Simulation summary

Formula, Space group, Case, Functional, Remark, Volume per atom [Å^3/atom], measured
C2H8AtN, #12, -, r2SCAN+D3(BJ), -, 12, -
Na2MoF6 (sodium molybdenum fluoride), #162, -, DFT (r2SCAN), doubtful, 13, -
HfZr2Mg3 intermetallic, #139, (110) in-plane biaxial strain of -2%, DFT (r2SCAN), -, 21, -
barium digermanate (BaGe2O5), #12, -, DFT-PBEsol, -, 12, -
Ta2Ir5Co intermetallic, #38, (001) in-plane biaxial strain of +1%, DFT-PBEsol, -, 14, -
Zn2PSb3, #36, -, PET-OMAD-S (machine-learned potential), -, 27, -
WTa2Se6, P-6m2, -, r2SCAN+rVV10, -, 22, -
V5Ta, P-62m, -, r2SCAN+rVV10, -, 14, -
RuTi2O6, P312, -1.5% biaxial strain in the (0001) plane, DFT-PBEsol, -, 10, -
D024 TiPt3, P63/mmc, -1% biaxial strain in the (0001) plane, PET-OMAD-S (machine-learned potential), -, 15, unstrained TiPt3 (P-3m1): volume = 14.61 Å³/atom (diffraction)
SbGa3S4Te2, #8, -, hybrid DFT (HSE06), -, 28, -
Hg2Zn2SeTe3, #115, -, DFT (r2SCAN), -, 30, -
La4SnAsTe2, #10, -, r2SCAN+rVV10, -, 33, -
scheelite-type strontium tungstate, -, (110) in-plane biaxial strain of -2.4%, DFT-PBEsol, -, 14, -
Au3Cu intermetallic, #59, (001) in-plane biaxial strain of +1.6%, EAM (force field), -, 15, unstrained Au3Cu (Pm-3m): volume = 15.58 Å³/atom (diffraction)
Ga6Al2Se5S3, #156, under 3 GPa, r2SCAN+D3(BJ), -, 22, -